Simulation summary

compound & space group & system & theory & remark & result & expt. \\
\hline
Cs2LiGaCl6 & R-3m & on the lattice of Cs2LiScCl6 & hybrid DFT (HSE06) & - & calculated minimum direct band gap 4.579 eV & - \\
xenotime-type LuO₄P & - & - & HSE06@PBE & - & calculated minimum direct band gap 7.996 eV & optical gap = 8.6 eV (host exciton creation energy) \\
Au₆PdPt & P4/mmm & biaxial ε∥ = -1.2%, (001) plane & DFT (PBE) & - & lattice strain Δd/d0 of the (001) planes 2.057 % & - \\
L12 GeNi₃ & - & - & SCAN & - & mean magnitude of the group velocity on the Fermi surface 1.686 10⁵ m/s & - \\
ZnMnTe2 & Pmmm & +2.25% biaxial strain in the (010) plane, other dimensions held & DFT (PBEsol) & - & net magnetization 0.00 μB/atom & - \\
C₆Si₅Ta & P3m1 & biaxial ε∥ = +1%, (0001) plane & GFN1-xTB (tight binding) & - & density of states N(E) averaged over approximately EF ± 0.4 eV 0.222 states/eV per atom; strain energy per atom 3.089 meV per atom; mean in-plane normal stress in the tension-positive convention 4.210 GPa & - \\
CdI₆Pb₂ & P3m1 & - & PBEsol+D3 & - & directional harmonic mean hole mass ⟨1/mh*⟩⁻¹ 0.523 mₑ & - \\
AsB & P6₃/mmc & biaxial ε∥ = -1.5%, (0001) plane & r2SCAN+rVV10 & without LO-TO splitting & ω_max(Γ) 889 cm-1 & unstrained AsB (zinc blende, F-43m): highest zone-centre phonon = 698 cm⁻¹ (single crystal, 294 K, Raman spectroscopy) \\
Au4MnO4 & I-42m & +1.5% uniaxial strain along [001], other dimensions held & DFT (PBE) & - & density of states N(E) averaged over approximately EF ± 0.2 eV 0.393 states/eV per atom; electron spin polarization in an energy window around EF 59.78 %; largest local spin magnetic moment μ_spin 0.624 μB; strain energy per atom 0.734 meV per atom; axial stress under uniaxial loading (tensile positive) 1.458 GPa & - \\
VPt3Se8 & P2/m & - & DFT (LDA) & - & density of states N(E) averaged over approximately EF ± 0.4 eV 0.437 states/eV per atom; electron spin polarization in an energy window around EF 44.33 %; largest local spin magnetic moment μ_spin 1.344 μB & - \\
wurtzite GaP & - & biaxial ε∥ = -0.5%, (0001) plane & HSE06@PBE & - & calculated minimum direct band gap 2.120 eV & GaP (P63mc): band gap = 2.19 eV (nanostructure, film, 10 K, photoluminescence excitation) \\
LaAsO4 & Cmc21 & - & DFT (PBE) & - & me* 0.65 mₑ & - \\